Computed values

T2-Mo₅B₂Si, +2.4% isotropic strain within the (001) plane
functional: r2SCAN+SOC
electronic density of states near the Fermi level (within about 0.4 eV): 0.607 states/eV per atom

GaAl₂P₃ [Cmcm]
functional: GGA-PBE
formation energy from the elements: -0.25 eV/atom

CdS [P63mc]
functional: PET-OMat-S (machine-learned potential)
V/N: 26.2 Å³/atom
lab value: CdS (F-43m): volume 24.81 Å³/atom (diffraction)

GeBiInSe₄ [I4̄m2]
functional: PET-OMAD-S (machine-learned potential)
softest optical mode frequency at q = 0 (negative if unstable): -97.67 cm^-1

InBNP [P3m1]
functional: SevenNet-l3i5 (machine-learned potential)
remark: doubtful: it includes the strain energy of another functional's geometry
formation energy from the elements: 0.15 eV/atom

SnO (tin monoxide) [Pmn2₁]
functional: LDA
V/N: 17.7 Å³/atom
lab value: SnO (P4/nmm): volume 17.48 Å³/atom (diffraction)

beta-Ge3N4 [P63/m], +2% biaxial strain in the (0001) plane
functional: HSE06@PBE
calculated minimum direct band gap: 2.731 eV

CoNiGeSi [P21], +1.6% biaxial strain in the (001) plane
functional: SevenNet-l3i5 (machine-learned potential)
V/N: 12.1 Å³/atom

ordered W₀.₇₅Mo₀.₂₅O₃ [Pmm2], uniaxial strain ∥ [001]: +1.5%
functional: GGA-PBEsol
lattice constant a: 5.307 Å
b lattice parameter: 10.62 Å
lattice parameter c: 3.996 Å
crystal density: 6.191 g/cc
average nearest-neighbor distance: 1.823 Å
minimum first-shell coordination distance d_min of Mo: 1.715 Å

InTe (indium monotelluride) [C2/m]
functional: PBE0
remark: doubtful: the step to a band edge, which was taken from another method's bands, may not hold here
calculated energy gap: 1.07 eV
lab value: InTe (tetragonal TlSe-type, I4/mcm): band gap 0.4 eV (77 K, scanning tunnelling spectroscopy)

ceria (CeO2) [Fm-3m], +4.5% uniaxial strain along [111]
functional: PET-OMat-S (machine-learned potential)
V/N: 13.8 Å³/atom
lab value: unstrained CeO2 (Fm-3m): volume 13.20 Å³/atom (diffraction)

chalcopyrite lithium indium diselenide
functional: r²SCAN
calculated minimum direct band gap: 2.136 eV
lab value: LiInSe2 (orthorhombic, Pna21): band gap 2.86 eV (direct)